crystal	space group	system	theory	result	measured
rhombohedral La3CuO5	R3m	-	DFT (r2SCAN)	net spin moment 0.0 Bohr magnetons per atom	-
triclinic Sb2O3(OH)	P1	-	DFT (r2SCAN)	mass density 5.30 g/cc; cohesive energy 3.98 eV per atom	-
orthorhombic NaGaAlF7	Imma	-	DFT (r2SCAN)	net spin moment 0.0 Bohr magnetons per atom	-
SrCdI3	R-3	-	HSE06+D3	net spin moment 0.0 Bohr magnetons per atom	-
ZrAs2O7	C2/c	-	DFT (r2SCAN)	mass density 3.50 g/cc; decomposition energy ΔEd (compound minus competing phases) 11 meV atom⁻¹; cohesive energy 5.17 eV per atom	-
Hf5Ga3Si	P63/mcm	-	DFT (r2SCAN)	atomic volume 19 A^3/atom	-
tetragonal Ba2ZnN2	I4/mmm	-	hybrid DFT (HSE06)	theoretical direct band gap 1.28 eV	-
tetragonal TaO(PO4)	P4/nmm	-	DFT (PBEsol)	atomic volume 12 A^3/atom	TaO(PO4) (P21/c): volume 14.08 Å³/atom (diffraction)
monoclinic Sr3H2(BH4)2F2	C2/m	-	a calculation of Ce³⁺'s light (PBEsol ΔSCF and a learned potential's force constants)	spectral width of each of the two Ce³⁺ luminescence bands at room temperature 382 meV	-
orthorhombic TaFeP	Pnma	(210) slab	RPBE	non-dissociative N2 adsorption energy with the RPBE functional -0.49 eV	-
−0.8%-strained Al12Ga33In3N48 containing C as an impurity	-	-	r2SCAN (Freysoldt)	(+/−) transition level depth -0.114 eV; U value of the defect 0.294 eV; photoionisation energy 1.00 eV	-
cubic perovskite KPaO3	-	(100) slab	DFT (r2SCAN)	specific surface energy 1.0 J/m^2	-